{"compound": "Al5PdY3", "space_group": "P-62m, no. 189", "method": "rSCAN", "formation energy from the elements [eV per atom]": -0.74}
{"compound": "fluorite-type cobalt disilicide", "space_group": "Fm-3m, no. 225", "lab value": "CoSi2 (Fm-3m): bulk modulus = 158 GPa (298 K, 660 A film on Si(100), from fitted C11 and C12, Brillouin scattering)", "method": "DFT (r2SCAN)", "incompressibility [GPa]": 200}
{"compound": "GeB2Se4", "space_group": "I422", "method": "PET-OMat-S (machine-learned potential)", "volume [Å^3/atom]": 20.3}
{"compound": "LiNbPtZn", "space_group": "F-43m", "method": "PET-OMat-S (machine-learned potential)", "lowest Γ-point phonon frequency excluding acoustic modes (imaginary reported as negative) [1/cm]": 170.1, "directionally averaged lattice thermal conductivity κ_L at room temperature [W/(m K)]": 12.40, "lattice thermal conductivity (κ_xx + κ_yy + κ_zz)/3 at room temperature with one isotope per element [W/(m K)]": 12.86}
{"compound": "VAl", "space_group": "Cmcm", "method": "r2SCAN-L", "volume [Å^3/atom]": 14.1}
{"compound": "ordered GaP0.2Sb0.8", "space_group": "Cm, no. 8", "method": "hybrid DFT (HSE06)", "electron band mass [m₀]": 0.05}
{"compound": "delafossite silver aluminium oxide", "space_group": "R-3m, no. 166", "system": "-1% biaxial strain in the (0001) plane", "lab value": "unstrained AgAlO2 (3-layer polytype, R-3m): band gap = 3.2 eV (powder, diffuse reflectance)", "method": "hybrid DFT (HSE06)", "theoretical E_g [eV]": 2.81}
{"compound": "ZrRuIrSi2", "space_group": "I-4m2", "system": "on the lattice of ZrRuCoSi2", "method": "DFT (r2SCAN)", "average nearest-neighbor distance ⟨d_NN⟩ [Å]": 2.430, "mean distance d_avg of the 4 nearest atoms from the Ir site [Å]": 2.314}
{"compound": "rock-salt cadmium monosulfide", "system": "+1% biaxial strain in the (110) plane", "lab value": "unstrained CdS (P63mc): density = 4.82 g/cm³ (300 K)", "method": "hybrid DFT (HSE06)", "ρ_calc [g/cm³]": 5.849, "average nearest-neighbor distance ⟨d_NN⟩ [Å]": 2.729, "shortest S nearest-neighbour distance [Å]": 2.729, "longest S bond length in the first coordination shell [Å]": 2.754, "out-of-plane strain ε_⊥ for the (110) orientation [%]": -0.827}
{"compound": "Zn4Cd2TeSSe4", "space_group": "P1, no. 1", "method": "DFT (LDA)", "electron band mass [m₀]": 0.08}
{"compound": "SrCaAu2Al2", "space_group": "P-3m1", "method": "r2SCAN+D3(BJ)-ATM+SOC", "formation energy from the elements [eV per atom]": -0.67}
{"compound": "VCu2AuSe4", "space_group": "P-42m, no. 111", "method": "DFT (r2SCAN)", "volume [Å^3/atom]": 23.4}
{"compound": "ordered Sc0.5Ga0.5N", "space_group": "R-3m, no. 166", "method": "DFT (PBEsol)", "theoretical direct band gap [eV]": 2.848}
{"compound": "YLi2O6I", "space_group": "R-3, no. 148", "system": "at 12 GPa", "method": "hybrid DFT (HSE06)", "theoretical E_g [eV]": 5.30}
{"compound": "Al3In2As4Sb", "space_group": "R3m, no. 160", "method": "PET-OMAD-S (machine-learned potential)", "formation energy from the elements [eV per atom]": -0.26}
{"compound": "NiPtGeSi", "space_group": "Pmm2, no. 25", "system": "at 7.5 GPa", "method": "DFT (LDA)", "volume [Å^3/atom]": 12.9}
{"compound": "B2 CoTi", "space_group": "Pm-3m, no. 221", "system": "+6.75% shear strain between [001] and [110]", "method": "DFT (r2SCAN)", "average nearest-neighbor distance ⟨d_NN⟩ [Å]": 2.505, "shortest Co nearest-neighbour distance [Å]": 2.505, "longest Co bond length in the first coordination shell [Å]": 2.669}
{"compound": "B2AsN", "space_group": "P-4m2", "method": "hybrid DFT (HSE06)", "theoretical direct band gap [eV]": 0.653}
{"compound": "Cd4Sr2Ba2Si3Ge", "space_group": "I4mm, no. 107", "system": "on the lattice of Ba2Sr2Mg4Si3Ge", "method": "hybrid DFT (HSE06)", "density of electronic states g(E) within roughly 0.4 eV on either side of the Fermi level [states/eV per atom]": 0.124}
{"compound": "GaRhSr2", "space_group": "R3m, no. 160", "method": "r2SCAN+SOC", "density of electronic states g(E) within roughly 0.2 eV on either side of the Fermi level [states/eV per atom]": 0.676}
{"compound": "NbTaAsP", "space_group": "Pmm2, no. 25", "system": "-1% biaxial strain in the (001) plane", "method": "DFT (r2SCAN)", "longest Ta bond length in the first coordination shell [Å]": 2.609, "out-of-plane strain ε_⊥ for the (001) orientation [%]": 0.939}
{"compound": "InTi8", "space_group": "I4/mmm, no. 139", "method": "PET-OMat-S (machine-learned potential)", "lowest Γ-point phonon frequency excluding acoustic modes (imaginary reported as negative) [1/cm]": 106.0}
{"compound": "half-Heusler BiRhZr", "method": "PET-OMat-S+D3(BJ) (machine-learned potential)", "formation energy from the elements [eV per atom]": -0.70}
{"compound": "YSeH", "space_group": "P63/mmc, no. 194", "method": "DFT (LDA)", "theoretical direct band gap [eV]": 1.709}
{"compound": "Rb3ZnF6", "space_group": "P-1", "system": "on the lattice of K3ZnF6", "method": "DFT (r2SCAN)", "remark": "without LO-TO splitting", "highest optical phonon frequency at Γ [1/cm]": 500}
{"compound": "HgCs2ClBr3", "space_group": "Immm, no. 71", "method": "PET-OMAD-S (machine-learned potential)", "incompressibility [GPa]": 16}
{"compound": "Co3Mo", "space_group": "I4/mmm, no. 139", "lab value": "Co3Mo (P63/mmc): volume = 11.69 Å³/atom (diffraction)", "method": "DFT (r2SCAN)", "remark": "doubtful", "volume [Å^3/atom]": 11.5}
{"compound": "Zn3HgMgS5", "space_group": "R3m, no. 160", "method": "DFT (r2SCAN)", "lattice parameter along the a axis [Å]": 3.909, "unit cell dimension c [Å]": 48.44, "ρ_calc [g/cm³]": 4.518, "average nearest-neighbor distance ⟨d_NN⟩ [Å]": 2.365}
{"compound": "MnP-type palladium monosilicide", "space_group": "Pnma, no. 62", "system": "-3.6% biaxial strain in the (100) plane", "lab value": "unstrained PdSi (B31, Pnma): band gap = 0 eV (a metal, no gap)", "method": "r2SCAN-L", "theoretical E_g [eV]": 0.00}
{"compound": "SrCa3Ag6Ga2", "space_group": "R3m", "method": "r2SCAN+SOC", "density of electronic states g(E) within roughly 0.4 eV on either side of the Fermi level [states/eV per atom]": 0.461}
{"compound": "Pt3CoSi8", "space_group": "Pm-3m, no. 221", "method": "DFT (PBEsol)", "density of electronic states g(E) within roughly 0.4 eV on either side of the Fermi level [states/eV per atom]": 0.192}
{"compound": "RhNaCs2F6", "space_group": "Fm-3m, no. 225", "system": "+4.5% biaxial strain in the (001) plane", "method": "DFT (r2SCAN)", "ρ_calc [g/cm³]": 4.780, "average nearest-neighbor distance ⟨d_NN⟩ [Å]": 2.250, "shortest F nearest-neighbour distance [Å]": 1.996, "longest F bond length in the first coordination shell [Å]": 2.011, "out-of-plane strain ε_⊥ for the (001) orientation [%]": -3.191}